Simulation summary

optB88-vdW gives ordered Cd0.75Zn0.25Te [#121] a computed band gap of 0.76 eV.
HSE predicts that a neutral In-on-Sb antisite (site 2 of 2) in In4AsSb3 [P-1] (32-atom cell) has a density of states within about 0.4 eV of the Fermi level of 0.406 states/eV per atom.
HSE predicts that monoclinic Cu2GeS3 has a computed band gap of 1.35 eV. Experimentally, it has a band gap of 1.59 eV (exciton photoluminescence).
HSE06+D3(BJ) gives beta-TcCl3 (remark: doubtful) a computed smallest direct gap of 1.044 eV.
r²SCAN gives MgHf4InN2 [#187] a lattice constant a of 3.234 Å and a lattice constant c of 15.00 Å.
HSE gives Cu substituting for Zn in MgTl2ZnF6 [Fm-3m] (1 in 4) a computed gap between filled and empty levels of 2.907 eV, a net spin moment of the cell of 1 μB and a largest spin moment on one atom of 0.879 μB.
r²SCAN predicts that CsNaCuP [#11] has a shear modulus (Hill average) of 10.16 GPa, a Young's modulus (Hill average) of 26.24 GPa, a Poisson's ratio (Hill average) of 0.292, a longitudinal speed of sound in a polycrystal of 3.084 km/s, a transverse speed of sound in a polycrystal of 1.672 km/s and an elastic Debye temperature of 181.6 K.
DFT-LDA gives the (11-20) surface of Sc2SbSe [R-3m] (9.9 Å film) a computed band gap of 0.00 eV.
r²SCAN predicts that a SrLaPt2P2(11-20) slab [#164] (thickness t = 6.2 Å) has a density of states within about 0.2 eV of the Fermi level of 0.783 states/eV per atom.
DFT-LDA predicts that RhPS [#198] has a computed band gap of 1.44 eV.
MACE-MPA-0 (machine-learned potential) gives ordered Ta0.375Nb0.625Co [#8] a formation energy of -0.17 eV/atom.
r²SCAN gives a Li_Ni center (site 3 of 3) in Fe4Pt2Pd5Ni5 [#8] (20% Li-doped) a density of states within about 0.4 eV of the Fermi level of 0.606 states/eV per atom, a spin polarisation near the Fermi level of -56.15 %, a net spin moment of the cell of 18.5 μB and a largest spin moment on one atom of 3.365 μB.